According to HSE06 hybrid DFT, orthorhombic Ga3AlPAs3 in Pmm2 (+1% biaxial strain in the (001) plane) has a theoretical smallest direct gap of 1.828 eV.

At the DFT (PBEsol) level, tetragonal CaZr2Co2 in I4/mmm shows a density of states within about 0.2 eV of the Fermi level of 0.816 states/eV per atom, a shear modulus (Hill average) of 31.23 GPa, a Young's modulus (Hill average) of 84.88 GPa, an elastic constant C11 of 136.1 GPa, an elastic constant C12 of 96.82 GPa and an elastic constant C13 of 78.86 GPa.

At the DFT (PBEsol) level, monoclinic Cs3RbBr8 in Cm shows a mean electronic relative permittivity of 3.790 and a long-wavelength refractive index (mean over directions) of 1.947.

According to MACE-MPA-0 (machine-learned potential), tetragonal Cs3KAuCl3 in P4/mmm has a shear modulus (Hill average) of 6.17 GPa, a Young's modulus (Hill average) of 16.02 GPa, a highest zone-centre vibration of the computed cell of 123.6 cm⁻¹, an energy of mixing from K4AuCl3 and Cs4AuCl3 in the Pm-3m structure of 12.75 meV/atom, a Poisson's ratio (Hill average) of 0.298 and a longitudinal speed of sound in a polycrystal of 2.430 km/s.

At the r2SCAN meta-GGA level, Al3P2Sb in P3m1 (-0.8% uniaxial strain along [11-20]) shows an energy relative to the unstrained cell of 0.551 meV/atom and a uniaxial stress, positive in tension of -0.943 GPa.

According to r²SCAN+SOC, orthorhombic TaPt2 in Immm has an energy of formation of -0.77 eV per atom.

At the DFT (PBEsol) level, tetragonal ZrCu2Pb2 in I4/mmm (on the lattice of ZrCu2Ge2) (remark: without LO-TO splitting) shows a top optical phonon of 308 cm⁻¹.

At the MACE-MPA-0 (machine-learned potential) level, rhombohedral BaZnNiGa in R3m (remark: without LO-TO splitting) shows a top optical phonon of 205 cm⁻¹.

According to PET-OMat-S (machine-learned potential), orthorhombic GaAl7N8 in Cmmm (+2% biaxial strain in the (001) plane) has a volume of 8.9 Å³ per atom.

At the DFT (PBEsol) level, tetragonal In4P3Sb in I-42m shows a bulk modulus of 59 GPa.

According to HSE06 hybrid DFT, rutile-type WO2 (+1% biaxial strain in the (100) plane, other dimensions held) has a density of states within about 0.2 eV of the Fermi level of 0.228 states/eV per atom.

At the r2SCAN meta-GGA level, rhombohedral RbTlPb2Cl6 in R3 (remark: without LO-TO splitting) shows a top optical phonon of 240 cm⁻¹.

At the SevenNet-0 (machine-learned potential) level, monoclinic Lu2BiPO8 in C2 shows an energy of formation of -2.48 eV per atom.

According to DSH, tetragonal Ba3Lu2O6 in I4/mmm (on the lattice of Ba3In2O6) has a theoretical smallest direct gap of 5.405 eV.

When TaCo3 (Pm-3m) is measured, the volume is 12.36 Å³/atom (diffraction). According to EAM (force field), TaCo3 in I4/mmm has a volume of 12.3 Å³ per atom.

According to PBEsol+D3(BJ), trigonal Ge3Ga3Sb3Se2S in P31m (remark: doubtful: it relaxed to a cell whose proportions differ from the given one's by over 8%) has an energy of formation of -0.19 eV per atom.